- tetragonal Cu2 Nb1 Ti3 (P4/mmm): DFT (PBEsol) computed band-gap energy 0.00 eV
- orthorhombic Al1 As2 B1 (Pmn2_1): PBE0 computed band-gap energy 1.81 eV
- tetragonal Ga1 N1 (P4_2/mnm): AM05 computed band-gap energy 2.02 eV [measured: Ga1 N1 (P63mc): band gap = 3.39 eV (300 K)]
- rhombohedral Pb3 Se4 Sn2 Te1 (R3m), +4.5% shear strain between [0001] and [1-100]: HISS computed band-gap energy 0.58 eV
- Si3Ge (Fm-3m), on the lattice of Ga3Ge: hybrid DFT (HSE06) computed band-gap energy 0.00 eV
- orthorhombic Au1 Pd4 (Immm), +0.5% biaxial strain in the (010) plane: hybrid DFT (HSE06) computed band-gap energy 0.00 eV
- monoclinic Al3 P2 Sb1 (Cm), on the lattice of Ga3P2Sb: HISS computed band-gap energy 1.38 eV
- cubic ordered GaP0.75As0.25 (P-43m): WC computed band-gap energy 1.16 eV [measured: GaP0.75As0.25 (alloy, F-43m): band gap = 2.12 eV (300 K, indirect, single-crystal epitaxial film, optical measurement)]
- orthorhombic Al1 In1 Se2 Sr1 Te2 (Pnc2): DD-r²SCANH computed band-gap energy 2.28 eV
- tetragonal Pt1 Ti2 V1 (P4/mmm): hybrid DFT (HSE06) computed band-gap energy 0.00 eV
- orthorhombic ordered Mg0.25Cd0.5Hg0.25Te (Amm2): DFT (r2SCAN) computed band-gap energy 0.80 eV
- tetragonal Mn1 Sb1 Ti1 (P4/nmm): hybrid DFT (HSE06) computed band-gap energy 0.00 eV
- tetragonal ordered ZnS0.25Se0.25Te0.5 (P-42m): evGW@r²SCAN computed band-gap energy 2.29 eV
- trigonal ordered Hf0.8Zr0.2S1.8Te0.2 (P3m1): HSE06+D3(BJ) computed band-gap energy 0.00 eV
- In4Al3P4As3 (R3m): DFT (r2SCAN) computed band-gap energy 1.26 eV
- orthorhombic Cd1 Pb2 S4 Sn1 (Pmm2): HISS computed band-gap energy 0.27 eV
- orthorhombic Nb1 O4 Y1 (Cmc2_1), on the lattice of LaNbO4: DFT (PBEsol) computed band-gap energy 2.92 eV [measured: unstrained Nb1 O4 Y1 (C2/c): band gap = 4.1 eV (powder, absorption edge and luminescence excitation)]
- monoclinic ordered MgBr0.5I1.5 (Pm): rVV10 computed band-gap energy 3.16 eV
- In3AlPAs3 (Pmm2), at 2 GPa: DFT-LDA computed band-gap energy 0.46 eV
- rhombohedral Ca1 O6 Sc2 Zr1 (R3): DFT (r2SCAN) computed band-gap energy 4.91 eV
- AgCd (P4/mmm): HSE03+SOC computed band-gap energy 0.00 eV [measured: AgCd (Pm-3m): band gap = 0 eV (metallic, no gap)]
- CH3Cl (Cmc21), at 6 GPa: TASK computed band-gap energy 6.95 eV
- orthorhombic ordered Sn0.5Ge2.5C (Cmm2), at 4 GPa: hybrid DFT (HSE06) computed band-gap energy 0.00 eV
- trigonal Mg1 Se4 Te2 Zn5 (P31m): sX-LDA computed band-gap energy 2.04 eV
- monoclinic ordered In0.5Ga0.5S0.25Se0.75 (Cm): rVV10 computed band-gap energy 0.17 eV
- beta-MoSi2 (P6_222), +1.8% shear strain between [1-100] and [0001]: DFT-LDA computed band-gap energy 0.00 eV
- orthorhombic Al3 Ga1 N3 P1 (Amm2): hybrid DFT (HSE06) computed band-gap energy 0.32 eV
- YNi2P2 (P-3m1), on the lattice of ScNi2P2: M06-SX computed band-gap energy 0.00 eV
- MnRh2Al3 (P4/mmm), +3% biaxial strain in the (110) plane: hybrid DFT (HSE06) computed band-gap energy 0.00 eV
- rhombohedral F4 H1 Li5 (R-3m), +3% biaxial strain in the (0001) plane, other dimensions held: DFT (r2SCAN) computed band-gap energy 5.84 eV
- VWRhAu (Pmmm): hybrid DFT (HSE06) computed band-gap energy 0.00 eV
- tetragonal Ag1 Al1 Ga4 Se8 (P-42m): CAM-B3LYP computed band-gap energy 4.04 eV